Calculated properties

At the SevenNet-0 (machine-learned potential) level, Ba2SnO4 (Pnma) (remark: without LO-TO splitting) shows a maximum zone-center phonon frequency (no LO-TO splitting) of 666 cm^-1.

At the PBE level, anatase titanium dioxide (remark: without LO-TO splitting) shows a maximum zone-center phonon frequency (no LO-TO splitting) of 601 cm^-1. As measured, TiO2 (I41/amd) has a highest zone-centre phonon of 639 cm⁻¹ (anatase, powder, Raman).

According to PBEsol, CuAlO2 (cuprous aluminate) (R3m, no. 160) (remark: without LO-TO splitting) has a maximum zone-center phonon frequency (no LO-TO splitting) of 754 cm^-1. In the lab, CuAlO2 (delafossite, R-3m) shows a highest zone-centre phonon of 767 cm⁻¹ (powder, Raman spectroscopy).

According to PET-OMat-S (machine-learned potential), Mn6TaPtN2 (P4/mmm, no. 123) (remark: without LO-TO splitting) has a maximum zone-center phonon frequency (no LO-TO splitting) of 602 cm^-1.